ordered InP0.5As0.5 (space group Pm, monoclinic), biaxial ε_∥ = +2.4%, (001) plane | r²SCAN | calculated VBM–CBM gap: 0.24 eV
Au2InGa4 (space group C2/m, monoclinic) | PBEsol | N(E) within ~0.2 eV of E_F: 0.332 states/eV per atom
1T-titanium diselenide, +1.5% uniaxial deformation along [1-100], cell otherwise fixed | HSE06+D3(BJ) | calculated VBM–CBM gap: 0.00 eV; vs expt.: unstrained TiSe2 (P-3m1): band gap 0.07 eV
LiNa2AgO2 (space group I4/mmm, tetragonal) | PBEsol | Hill-averaged shear modulus G_H: 29.63 GPa | polycrystalline Young's modulus (Hill): 74.33 GPa | C11: 77.31 GPa | C12: 20.75 GPa | C13: 13.78 GPa